Computed values

At the HSE level, the (100) surface of HfSi2C3 in Imm2 (4.8 Å film) shows a computed smallest direct gap of 0.730 eV. According to optB88-vdW, the neutral Co vacancy in tetragonal Al2CoTa in P4/mmm, #123 (32-atom simulation cell) has a density of states within about 0.4 eV of the Fermi level of 0.428 states/eV per atom. At the r²SCAN level, a substitutional Nb impurity at the vanadium site in cubic VHfF6 in Fm-3m, #225 (sublattice concentration 1/4) shows a lattice constant a of 8.202 Å, a mean distance from the doped site to its 6 nearest neighbours of 2.129 Å and a change in volume per atom of 2.903 %. According to r²SCAN, the (001) surface of theta-Al2O3 in C2/m (10.9 Å film) has a mean distance to the nearest neighbour of 1.760 Å, a distance between the film's outermost nuclei of 9.851 Å and a shortest distance between two atoms of 1.701 Å. At the BEEF-vdW level, B2NP in P-4m2 shows a volume of 9 Å³/atom. According to r²SCAN, the neutral Cd vacancy (next to 4 Te) in orthorhombic ZnCd3S2Te2 in Pmm2, #25 (32-atom simulation cell) has a mean outward shift of the defect site's first shell of neighbours of -0.282 Å and a largest shift of a host atom of 0.343 Å. At the HSE level, a substitutional N impurity at the O site (site 2 of 8) in ivsite (Na3HS2O8) (sublattice concentration 1/32) shows a computed widest gap near the Fermi level of 3.976 eV, a computed gap between filled and empty levels of 2.934 eV, a net spin moment of the cell of 1 μB and a largest spin moment on one atom of 0.302 μB. According to HSE, orthorhombic HgBeS2 in Pmn2_1, #31 has a lattice constant a of 3.714 Å, a lattice constant b of 7.698 Å, a lattice constant c of 5.367 Å, a density of 5.923 g/cm³, a mean distance to the nearest neighbour of 2.196 Å and a shortest distance between two atoms of 2.076 Å. At the vdW-DF3-opt1 level, the neutral Pd vacancy (next to 8 Pd and 4 Ta) in tetragonal BiPd6Ta in P4/mmm, #123 (32-atom simulation cell) shows a density of states within about 0.4 eV of the Fermi level of 0.568 states/eV per atom. At the HSE level, a (100) slab of tetragonal PdBaGeSi2 in I4mm, #107 (4.4 Å thick film) (remark: doubtful: it includes the strain energy of another functional's geometry) shows a surface energy of 0.8 J/m2. At the MGGAC level, a substitutional Sr impurity at the Ca site in a sheet of calcium hydride iodide (25% Sr-doped) shows an ionization energy of 7.3 eV. At the rVV10 level, neutral Te on the S site (site 2 of 2) in monoclinic Hf3S2Se3Te in Cm, #8 (27-atom simulation cell) shows a density of states within about 0.4 eV of the Fermi level of 0.153 states/eV per atom. At the TASK level, the neutral Zn vacancy (site 3 of 3) in monoclinic Zn3CdMg3O7 in Cm, #8 (28-atom simulation cell) shows a net spin moment of the cell of 1.998 μB and a largest spin moment on one atom of 0.445 μB. According to r²SCAN, a substitutional vanadium impurity at the Hf site in monoclinic HfBa2Te4 in P2_1/m, #11 (sublattice concentration 1/4) has a substitution energy of 1.8 eV. At the r²SCAN+rVV10 level, neutral Ge on the S site (site 5 of 7) in monoclinic GeBi4S7 in Cm, #8 (36 atoms per supercell, pure elements as reference) shows a defect formation energy of 2.7 eV. According to HSE06+D3(BJ), hexagonal Co2AsTe2 in P6_3/mmc, #194 has a computed band gap of 0.0 eV. According to rVV10, an ultrathin sheet of orthorhombic ZrGeSSe3 in Cmc2_1, #36 (2-layer-thick film) has a cleavage energy of 0.4 J/m2. According to HSE, Hg2SeTe in Pmn21 (remark: doubtful: it includes the strain energy of another functional's geometry) has an energy of formation of -0.3 eV/atom. According to GGA-PBEsol, a (11-20) slab of hexagonal Hf3O in P6_322, #182 (11.0 Å thick film) has a work function of 3.5 eV. At the PET-MAD-S 1.6 (machine-learned potential) level, neutral Ru on the Zn site (site 3 of 4) in tetragonal Zn9CuRu2 in P4/mmm, #123 (48 atoms per supercell, pure elements as reference) shows a defect formation energy of 1.1 eV. At the r²SCAN level, GdY2Zn6Al6 in Fmmm shows an energy of formation of -0.5 eV/atom. At the N12 level, a (010)-oriented film of Zn5Co6Hf (~12 Å slab cut parallel to the {110} planes of the cubic parent structure) shows a work function of 4.3 eV. At the HISS+SOC level, a (11-20) slab of rhombohedral GaInP2 in R-3m, #166 (8.0 Å thick film) shows a computed smallest direct gap of 1.682 eV. When bulk GaInP2 (alloy, F-43m) is measured, the band gap is 1.9 eV (295 K). At the SevenNet-l3i5 (machine-learned potential) level, a (110) slab of cubic AlMo in Fd-3m, #227 (6.5 Å thick film) shows a surface energy of 1.8 J/m2. According to r²SCAN, a (100)-oriented film of Au2YbSi2 (around 11 Å in thickness) has a density of states within about 0.2 eV of the Fermi level of 0.375 states/eV per atom. At the LDA level, MoMnGaC in P63mc shows a density of states within about 0.4 eV of the Fermi level of 0.505 states/eV per atom, a spin polarisation near the Fermi level of -36.44 % and a largest spin moment on one atom of 2.234 μB. According to HSE, P substituting for C in Al4CN2O in I-42m (1 in 5) (remark: doubtful) has a computed widest gap near the Fermi level of 2.452 eV, a net spin moment of the cell of 0.250 μB and a largest spin moment on one atom of 0.004 μB. According to LDA+SOC, a substitutional In impurity at the Ti site in C15 Co2Ti in Fd-3m, #227 (sublattice concentration 1/8) (remark: doubtful: it includes the strain energy of another functional's geometry) has a substitution energy of 1.1 eV. At the r²SCAN+rVV10 level, the (110) surface of WRu3CoSi5 in P4mm (6.2 Å film) shows a surface energy of 1.8 J/m2. According to LDA, tetragonal VSiTe in P4/nmm, #129 has a density of states within about 0.4 eV of the Fermi level of 0.633 states/eV per atom. According to r²SCAN+rVV10, an ultrathin sheet of monoclinic MnAsS4 in C2/m, #12 (1-layer-thick film) has an energy of formation of -0.4 eV/atom. At the TASK level, the (010) surface of Pb2HgO2Cl2 in C2/m (9.7 Å film) shows an ionization energy of 5.9 eV.